wurtzite CdTe (P6_3mc) (ε_biax = +3% in the (11-20) plane) was studied in PBEsol+D3(BJ) (remark: without LO-TO splitting), where its highest zone-center phonon equals 158 cm⁻¹. In the lab, unstrained CdTe (F-43m) shows a highest zone-centre phonon of 141 cm⁻¹ (Raman scattering).
Sc3In3HfSe8 (R-3m) was studied in r2SCAN meta-GGA (remark: without LO-TO splitting), where its highest zone-center phonon equals 267 cm⁻¹.
Al2GeTe (I-42d) (+2.25% shear deformation between [100] and [001]) was studied in DFT (PBEsol) (remark: without LO-TO splitting), where its highest zone-center phonon equals 381 cm⁻¹.
InPS3 (Cmc21) was studied in r2SCAN+D3(BJ) (remark: without LO-TO splitting), where its highest zone-center phonon equals 442 cm⁻¹.
Within rVV10, PtSSe3Zr (P3m1) (remark: without LO-TO splitting) is found to have a highest zone-center phonon of 293 cm⁻¹.
Mo4Nb3Ta (Pmmm) (+1.6% strain applied along the [010] axis) was studied in HSE06 hybrid DFT (remark: without LO-TO splitting), where its highest zone-center phonon equals 258 cm⁻¹.
Within r2SCAN meta-GGA, Li2InGaSe4 (I-4) (at 3 GPa) (remark: without LO-TO splitting) is found to have a highest zone-center phonon of 412 cm⁻¹.
BBrCd2ClKO3 (R3) (with the lattice vectors of RbCd2BO3BrCl) was studied in DFT (PBEsol) (remark: without LO-TO splitting), where its highest zone-center phonon equals 1222 cm⁻¹.
Ti2SnS5Te (P1) was studied in r2SCAN+D3(BJ) (remark: without LO-TO splitting), where its highest zone-center phonon equals 371 cm⁻¹.
GaN3Sc2 (Pmmn) was studied in DFT (PBEsol) (remark: without LO-TO splitting), where its highest zone-center phonon equals 650 cm⁻¹.
orthorhombic B2Ru was studied in r2SCAN meta-GGA (remark: without LO-TO splitting), where its highest zone-center phonon equals 833 cm⁻¹.
Within DFT (PBEsol), Mo2NbTa (C2/m) (remark: without LO-TO splitting) is found to have a highest zone-center phonon of 249 cm⁻¹.